{"compound": "MgHfZn", "space_group": "P4/nmm, no. 129", "method": "DFT-HSE06", "ΔEf [eV/atom]": -0.10}
{"compound": "W2V2CN3", "space_group": "Cmmm, no. 65", "method": "optPBE-vdW", "ΔEf [eV/atom]": -0.41}
{"compound": "AgLa2Zn3Al4", "space_group": "P-4m2, no. 115", "method": "PET-MAD-S 1.6 (machine-learned potential)", "average volume per atom [Å³/atom]": 19.9}
{"compound": "Li4CuNBrCl", "space_group": "Imm2, no. 44", "system": "+1% biaxial strain in (010), no Poisson relaxation", "method": "DFT-PBEsol", "lowest zone-centre optic mode frequency (negative when imaginary) [cm-1]": 86.30}
{"compound": "CsZnI3", "space_group": "Cmc21, no. 36", "system": "at a pressure of 3 GPa", "method": "DFT-PBEsol", "remark": "without LO-TO splitting", "highest optical phonon frequency at Γ [cm-1]": 210}
{"compound": "YZrPb", "space_group": "P4/nmm, no. 129", "method": "DFT-PBEsol", "lowest zone-centre optic mode frequency (negative when imaginary) [cm-1]": 60.47}
{"compound": "LaCuSb", "space_group": "P-6m2", "method": "DFT-PBEsol", "lowest zone-centre optic mode frequency (negative when imaginary) [cm-1]": 46.84}
{"compound": "CaYPtGa", "space_group": "Amm2", "method": "WC", "DOS within ~0.2 eV of EF [states/eV per atom]": 0.823, "average vF [10⁵ m/s]": 3.146}
{"compound": "TaWMo2N4", "space_group": "P-3m1", "system": "at 3 GPa", "method": "DFT-PBEsol", "average volume per atom [Å³/atom]": 10.0}
{"compound": "Cs2VF4", "space_group": "I4/mmm, no. 139", "method": "SCAN+rVV10", "ΔEf [eV/atom]": -3.12}
{"compound": "W2IrCu", "space_group": "I4/mmm, no. 139", "method": "DFT-r2SCAN", "density [g/cm³]": 18.01, "mean NN distance [angstrom]": 2.651, "lattice constant a [angstrom]": 3.749, "unit-cell edge length c [angstrom]": 8.179, "⟨d⟩ from the Cu site to its 12 NNs [angstrom]": 2.733}
{"compound": "NiTeSe", "space_group": "Pmn21, no. 31", "method": "DFT-r2SCAN", "average volume per atom [Å³/atom]": 20.3}
{"compound": "Ba2GaO3Br", "space_group": "P4/nmm", "method": "PBEsol+D3(BJ)", "remark": "doubtful: it includes the strain energy of another functional's geometry", "ΔEf [eV/atom]": -2.66}
{"compound": "MnMoAl", "space_group": "P4/nmm, no. 129", "method": "MACE-MPA-0 (machine-learned potential)", "K0 [GPa]": 138}
{"compound": "N (nitrogen)", "space_group": "Cmcm, no. 63", "method": "DFT (LDA)", "theoretical smallest direct gap [eV]": 7.057, "experiment": "N2 (Pa-3): optical gap 8.5 eV (film, 6 K, VUV absorption)"}
{"compound": "Au7Ge", "space_group": "Fm-3m, no. 225", "method": "DFT-HSE06", "remark": "without LO-TO splitting", "highest optical phonon frequency at Γ [cm-1]": 143}
{"compound": "Ca2In3GaTe8", "space_group": "Pm, no. 6", "method": "DFT-PBEsol", "lowest zone-centre optic mode frequency (negative when imaginary) [cm-1]": 28.04}
{"compound": "YCdCu", "space_group": "I4mm, no. 107", "method": "DFT-HSE06", "lowest zone-centre optic mode frequency (negative when imaginary) [cm-1]": 114.2}
{"compound": "HfAgZn2", "space_group": "F-43m", "method": "HSE12", "theoretical energy band gap [eV]": 0.00}
{"compound": "WRh2Al", "space_group": "I4/mmm", "method": "DFT-PBEsol", "elastic tensor component C13 [GPa]": 214.9, "elastic tensor component C33 [GPa]": 379.8, "elastic tensor component C44 [GPa]": 96.10, "Drude plasma energy ħω_p averaged over directions [eV]": 4.694, "basal-plane Drude plasma energy ħω_p [eV]": 4.961, "Drude ħω_p (c-axis component) [eV]": 4.106}
{"compound": "ZnSe (zinc selenide)", "space_group": "Fm-3m, no. 225", "system": "(001) in-plane biaxial strain of +1%", "method": "WC", "DOS within ~0.2 eV of EF [states/eV per atom]": 0.369, "average vF [10⁵ m/s]": 4.728}
{"compound": "Cd3Zn3S4Se2", "space_group": "P3m1, no. 156", "method": "HSEsol", "theoretical energy band gap [eV]": 2.09}
{"compound": "KAuTe2", "space_group": "P4/mbm", "system": "on the lattice of KAuSe2", "method": "M08-SO", "theoretical smallest direct gap [eV]": 3.279}
{"compound": "VAu4", "space_group": "I4/m", "method": "BEEF-vdW", "remark": "not the ground state", "ΔEf [eV/atom]": 0.03}